Crystal & Space group & Method & Volume [Å³/atom] & experiment \\
\hline
Ir1 V3 & #225 & r2SCAN & 13.4 & Ir1 V3 (Pm-3n): volume = 13.70 Å³/atom (diffraction) \\